Simulation summary

Compound & Symmetry & System & Method & Remark & Result & experiment \\
\hline
Li3NbO4 & I-43m & P substituting for O (next to 5 Li and 1 Nb), 1 in 16 & r2SCAN & doubtful & calculated widest gap near the Fermi level 1.214 eV & - \\
magnesium sulfate & I-4, No. 82 & - & HSE06 & - & calculated widest gap near the Fermi level 7.531 eV; calculated gap between filled and empty levels 7.531 eV & - \\
lead cadmium tin sulfide (Pb6CdSnS8) & P2/m, No. 10 & - & HSE06 & - & calculated widest gap near the Fermi level 0.512 eV; calculated gap between filled and empty levels 0.512 eV & - \\
In5GaP3As3 & Pmm2, No. 25 & nitrogen substitutional on phosphorus (site 3 of 3), 1 in every 6 substituted & HSE06 & - & calculated widest gap near the Fermi level 0.542 eV; calculated gap between filled and empty levels 0.542 eV & - \\
SrGe2I6 & - & neutral iodine vacancy (next to 1 Ge and 2 Sr) in a sheet, supercell of 27 atoms & r2SCAN & - & calculated widest gap near the Fermi level 1.173 eV; calculated gap between filled and empty levels 1.170 eV & - \\
Hf2Zr2S5Se3 & P3m1, No. 156 & - & HSE06+D3(BJ) & - & calculated widest gap near the Fermi level 1.286 eV; calculated gap between filled and empty levels 1.286 eV & - \\
Fe-langasite Sr3Fe3Si2SbO14 & - & nickel substitutional on iron, 1 in every 6 substituted & HSE06 & not the ground state & calculated widest gap near the Fermi level 2.910 eV; calculated gap between filled and empty levels 2.910 eV; net spin moment of the cell 28 μB; largest spin moment on one atom 4.022 μB & - \\
Ca3GeS4 & Pmm2 & - & HSE06 & - & calculated widest gap near the Fermi level 1.664 eV; calculated gap between filled and empty levels 1.664 eV & - \\
francium manganese chloride (Fr2MnCl4) & I4/mmm, No. 139 & selenium substitutional on chlorine (next to 2 Mn), 1 in every 16 substituted & PBEsol & - & calculated widest gap near the Fermi level 1.520 eV; calculated gap between filled and empty levels 0.000 eV & - \\
SnPS3 & P21/c & Se substituting for P, 1 in 8 & HISS & doubtful: the cells may differ in a second way, such as a distortion that only some of them made, so their differences needn't come from the stated change & calculated widest gap near the Fermi level 1.524 eV; calculated gap between filled and empty levels 1.524 eV & - \\
alpha-Ga2O3 & R-3c & Se substituting for O, 1 in 24 & DD-RSH-CAM & - & calculated widest gap near the Fermi level 4.336 eV; calculated gap between filled and empty levels 4.336 eV & undoped Ga2O3 (α, corundum, R-3c): band gap 5.1 eV \\
cadmium tin oxide (CdSnO2) & P1, No. 1 & - & LAK & - & calculated widest gap near the Fermi level 1.542 eV; calculated gap between filled and empty levels 1.542 eV & - \\
Cd4Zn2S3Te3 & P1, No. 1 & neutral cadmium vacancy (site 3 of 4), supercell of 24 atoms & rMS-RPBEl & - & calculated widest gap near the Fermi level 0.975 eV; calculated gap between filled and empty levels 0.000 eV & - \\
RbFeGaF6 & P312 & neutral Rb interstitial, 27-atom cell & CAM-B3LYP & doubtful: the moment doesn't fit the electron count, so bands are partly filled on this k-mesh & calculated widest gap near the Fermi level 4.642 eV; calculated gap between filled and empty levels 0.000 eV; net spin moment of the cell 11.25 μB; largest spin moment on one atom 3.625 μB & - \\
Cu2SiO3 & Cmc21, No. 36 & - & RS-DDH & - & calculated widest gap near the Fermi level 3.574 eV; calculated gap between filled and empty levels 3.574 eV & - \\
ilmenite-type magnesium metagermanate & R-3, No. 148 & nickel substitutional on magnesium, 1 in every 8 substituted & HSE06 & - & calculated widest gap near the Fermi level 5.333 eV; calculated gap between filled and empty levels 5.333 eV; net spin moment of the cell 2 μB; largest spin moment on one atom 1.727 μB & undoped MgGeO3 (Pbca): optical gap 5.68 eV (polycrystal, 295 K, diffuse reflectance) \\